Task: estimate the RPBE result for Sc4N2S3 (C2/m) (compare: mixture).
Answer: volume in RPBE 18.10 Å³ per atom and formation energy in RPBE -1.765 eV per atom

Q: What does DFT (r2SCAN) give for TiNiPd2 (Cmcm) (spin polarization neglected)?
A: The density is 9.69 g/cm³, the cohesive energy is 4.93 eV/atom and the states at Fermi level is 0.38 per eV per atom.

Task: estimate the DFT (r2SCAN) result for AgCrTiS4 (Imma).
Answer: formation energy -1.06 eV/atom

Q: What does hybrid DFT (HSE06) give for CsLiCd3Te4 (Cm)?
A: The calculated least direct gap is 1.86 eV.

Task: estimate the DFT (r2SCAN) result for LiMn2ReO6 (R3).
Answer: calculated least direct gap 0.70 eV

Q: What does vdW-DF3-opt2 give for indium(II) selenide (Iba2)?
A: The density is 5.67 g/cm³ and the energy above competing phases is 72 meV/atom.
In experiments on InSe (phase not stated), the density is 5.55 g/cm³.

Task: estimate the DFT (r2SCAN) result for Na7NbSiSe8 (P21).
Answer: density 3.43 g/cm³, energy above competing phases 4 meV/atom and cohesive energy 3.43 eV/atom

Task: estimate the DFT (r2SCAN) result for Cs5Fe4S9 (C2/m).
Answer: formation energy -1.03 eV/atom

Q: What does DFT (r2SCAN) give for Sr5Re2O12 (R-3)?
A: The density is 6.12 g/cm³, the energy above competing phases is 70 meV/atom and the cohesive energy is 5.67 eV/atom.

Q: What does DFT (r2SCAN) give for ScAl3O6 (P2)?
A: The calculated least direct gap is 5.46 eV.

Task: estimate the hybrid DFT (HSE06) result for TlRa2PaO6 (C2/m).
Answer: calculated least direct gap 4.14 eV

Task: estimate the hybrid DFT (HSE06) result for LiAuI4 (Pc).
Answer: calculated least direct gap 1.12 eV

Q: What does hybrid DFT (HSE06) give for Li3RuO4 (P4122)?
A: The calculated least direct gap is 2.88 eV.

Q: What does DFT (r2SCAN) give for HoPd2Cu2In (P-4m2) (remark: 4f moments left out)?
A: The net magnetic moment is 0.00 μB/atom.

Task: estimate the DFT (r2SCAN) result for cubic double perovskite strontium chromium rhenium oxide.
Answer: bulk modulus 188 GPa
Experiment gives Sr2CrReO6 (Fm-3m) a bulk modulus of 170 GPa (powder, 295 K, energy-dispersive synchrotron XRD in a diamond anvil cell).

Q: What does r2SCAN+rVV10 give for NaTa2O4Cl3 (I4/mmm)?
A: The formation energy is -2.50 eV/atom.

Task: estimate the DFT (r2SCAN) result for Na3CoAl2O6 (C2/m).
Answer: density 4.12 g/cm³, energy above competing phases 18 meV/atom and cohesive energy 5.07 eV/atom

Q: What does r2SCAN+U give for KMnVO4 (P21/c)?
A: The density is 3.04 g/cm³ and the energy above competing phases is 12 meV/atom.

Q: What does DFT (r2SCAN) give for Sr2GaAsO6 (Fm-3m)?
A: The density is 6.19 g/cm³, the energy above competing phases is 130 meV/atom and the cohesive energy is 5.00 eV/atom.

Q: What does r2SCAN+rVV10 give for BiCdO2I (Cmcm)?
A: The calculated band gap is 1.94 eV.
Measurements on BiCdO2I (alloy, I4/mmm) find a band gap of 2.52 eV (nanostructure, optical absorption edge).

Q: What does DFT (r2SCAN) give for Li2FePdO4 (P2/m)?
A: The lead of parallel spins over the best other order is -4 meV per magnetic atom.

Q: What does DFT (PBE) give for TaNi4 (I4/m)?
A: The density is 11.39 g/cm³, the energy above competing phases is 38 meV/atom, the cohesive energy is 5.69 eV/atom and the states at Fermi level is 1.34 per eV per atom.

Task: estimate the DFT (r2SCAN) result for Li9Ti2Ag7 (P4mm).
Answer: density 5.13 g/cm³, cohesive energy 2.54 eV/atom and states at Fermi level 0.357 per eV per atom

Task: estimate the DFT (r2SCAN) result for LaMgIrIn4 (P4/mmm).
Answer: net magnetic moment 0.00 μB/atom

Q: What does r2SCAN+rVV10 give for CsY2CuSe4 (Cmcm)?
A: The density is 5.33 g/cm³, the energy above competing phases is -4 meV/atom and the cohesive energy is 4.81 eV/atom.

Task: estimate the PBEsol+DMFT at 600 K, paramagnetic result for FeThBr6 (P1) (double counting: following, kelvin: 600).
Answer: paramagnet's gap by DMFT 2.0 eV, paramagnet's largest lasting local moment along one axis by DMFT 3.9 μB and largest instantaneous local moment along one axis by DMFT 3.88 μB

Task: estimate the GW (G₀W₀@r2SCAN) result for RbF3 (R-3m).
Answer: calculated band gap 7.41 eV

Task: estimate the DFT (r2SCAN) result for NiAs-type PtSn (P63/mmc).
Answer: volume 20.3 Å³/atom
Experimentally, it has a volume of 19.91 Å³/atom (diffraction).

Task: estimate the r2SCAN+rVV10 result for Na2CaCdSb2 (Pmc21).
Answer: formation energy -0.74 eV/atom

Q: What does r2SCANh give for ordered K0.75Na0.25NO3 (R3)?
A: The formation energy is -1.01 eV/atom.

Task: estimate the r2SCAN+rVV10 result for SrCu4P2 (P42/mnm).
Answer: formation energy -0.45 eV/atom

Q: What does DFT (r2SCAN) give for Ni2Al (Pnma)?
A: The volume is 11.2 Å³/atom.